Calculated properties

At the r2SCAN+rVV10 level, Au2BrCl (P42cm, tetragonal) shows a mean atomic volume of 25.8 Å³/atom. At the r2SCAN level, AlB2-type CaGa2 (P6/mmm) shows a mean atomic volume of 22.8 Å³/atom. At the r2SCAN+rVV10 level, SiNBr (Pca21, orthorhombic) shows a mean atomic volume of 18.8 Å³/atom. At the r2SCAN level, Ba2Mn2SbPF2 (P4mm, tetragonal) shows a mean atomic volume of 22.7 Å³/atom. At the r2SCAN level, CaZn2Ge2 (I4/mmm, tetragonal) shows a mean atomic volume of 19.2 Å³/atom. Experiment gives it a volume of 19.23 Å³/atom (diffraction). According to r2SCAN, Sc2AlO3(BO3) (C2/m) has a mean atomic volume of 10.9 Å³/atom. At the r2SCAN level, potassium hexahydridosilicate (P63mc, hexagonal) shows a mean atomic volume of 12.6 Å³/atom. According to r2SCAN, NiPtZn2 (Pmmm, orthorhombic) has a mean atomic volume of 12.9 Å³/atom.